DFT-PBE predicts that W2SeO9 in Cmmm has a cell volume per atom of 14.4 Å³/atom.
DFT-PBE gives Ca2Co2In in C2, #5 a cell volume per atom of 21.3 Å³/atom.
vdW-DF-C09 gives Pb4SSe3 in Pmm2, #25 (remark: doubtful) a cell volume per atom of 28.4 Å³/atom.
Stillinger-Weber (force field) predicts that zinc-blende ZnS (+1% uniaxial strain along [111]) has a cell volume per atom of 19.8 Å³/atom. As measured, unstrained ZnS (F-43m) has a volume of 19.09 Å³/atom (diffraction).
SevenNet-l3i5 (machine-learned potential) predicts that FeTe in P6_3/mmc, #194 has a cell volume per atom of 18.5 Å³/atom. Experiment gives it a volume of 17.67 Å³/atom (diffraction).
PET-OMat-S (machine-learned potential) predicts that AuCu6 in R-3m, #166 (-0.5% uniaxial strain along [0001]) has a cell volume per atom of 12.9 Å³/atom.
r²SCAN+rVV10 gives Pd5ZnSe in P4/mmm a cell volume per atom of 15.4 Å³/atom.
PBE+D3 gives Li2Sn2C3 in R3m, #160 (at 6 GPa) a cell volume per atom of 13.4 Å³/atom.
PET-OMAD-S (machine-learned potential) predicts that Si2Ge2C in Cm, #8 has a cell volume per atom of 16.5 Å³/atom.
LAK predicts that SnTa2CGe2 in I-4m2, #119 has a cell volume per atom of 22.4 Å³/atom.
DFT-PBE gives In2GaPAs2 in P3m1 (+1% uniaxial strain along [0001]) a cell volume per atom of 27.0 Å³/atom.
PET-OMat-S (machine-learned potential) predicts that TiNbRuCo in P4mm has a cell volume per atom of 14.7 Å³/atom.
MACE-MPA-0 (machine-learned potential) predicts that Co3Ni2Si10 in R-3m has a cell volume per atom of 13.1 Å³/atom.
DFT-PBEsol gives Ba2SnPbO6 in P4/mmm a cell volume per atom of 14.9 Å³/atom.
DFT-PBE predicts that PbSi5Ge6 in P3m1, #156 has a cell volume per atom of 23.6 Å³/atom.
DFT-PBEsol predicts that MnO in R-3m, #166 has a cell volume per atom of 10.4 Å³/atom. When MnO (Fm-3m) is measured, the volume is 10.98 Å³/atom (diffraction).